We ran LDA on AlB3P4 (P-43m) (remark: without LO-TO splitting) and found that its top zone-centre optical mode is 705 cm-1.
We ran PBEsol on Li<sub>2</sub>TaNbO<sub>6</sub> (#123) (remark: without LO-TO splitting) and found that its top zone-centre optical mode is 910 cm-1.
When YSc<sub>2</sub>N<sub>3</sub> (#63) is calculated with PBE (remark: without LO-TO splitting), the top zone-centre optical mode is 596 cm-1.
When wurtzite cadmium oxide (+3% biaxial strain in the (11-20) plane, other dimensions held) is calculated with PBE (remark: without LO-TO splitting), the top zone-centre optical mode is 398 cm-1. When unstrained CdO (rocksalt, Fm-3m) is measured, the highest zone-centre phonon is 262 cm⁻¹ (infrared measurements).